Compound & Symmetry & Case & Theory & Result & measured \\
\hline
Be(OH)F & Pmn21, no. 31 & gap: G0W0 & the Bethe-Salpeter equation (on r2SCAN's bands, from G0W0's gap) & calculated lowest dipole-allowed excitonic transition energy (using the G_0W_0 gap) 10.67 eV & - \\
TiGeO3 & R-3 & - & r2SCAN+rVV10 & ρ 4.06 g/cm³; cohesive energy E_c 5.99 eV/atom & - \\
tetragonal lead titanate & - & - & r2SCAN+rVV10 & splitting between the top two valence bands at the VBM 2.03 eV; minimum CB to CB+1 separation ΔE_min around the CBM 1.01 eV; smallest energy separation to the next band among states near the valence band maximum 1.87 eV & - \\
cubic Laves phase LaMg2 & - & - & DFT (r2SCAN) & ρ 3.66 g/cm³; E_hull (compound itself excluded from the hull) -7 meV atom⁻¹; density of states at the Fermi level 0.75 per eV per atom & density 3.677 g/cm³ \\
CsYTe2 & P3m1 & - & r2SCAN+rVV10 & ρ 5.09 g/cm³; E_hull (compound itself excluded from the hull) 7 meV atom⁻¹; cohesive energy E_c 4.20 eV/atom & - \\
CsTlCuI3 & Cmcm & no spin & r2SCAN+rVV10 & average volume per atom 40.0 A^3/atom & - \\
Pb2PdMo2Se4 & P-3m1, no. 164 & - & r2SCAN+rVV10 & largest principal plasma frequency 4.63 eV; mean in-plane plasma energy ħω_p 4.63 eV & - \\
InSnCl3 & Cmc21, no. 36 & - & r2SCAN+rVV10 & ΔE_f -1.11 eV/atom & - \\
P2S3 (diphosphorus trisulfide) & C2, no. 5 & - & hybrid DFT (HSE06) & calculated E_g^dir 2.69 eV & - \\
orthorhombic perovskite magnesium metagermanate & - & - & DFT (r2SCAN) & calculated E_g^dir 3.94 eV & MgGeO3 (Pbca): optical gap 5.68 eV (polycrystal, 295 K, diffuse reflectance) \\
ThHf3O8 & P-42m, no. 111 & - & hybrid DFT (HSE06) & calculated E_g^dir 5.74 eV & - \\
marcasite-type nickel diarsenide & - & - & DFT (PBEsol) & ρ 7.24 g/cm³; density of states at the Fermi level 0.43 per eV per atom & density 7.09 g/cm³ (marcasite, 298 K) \\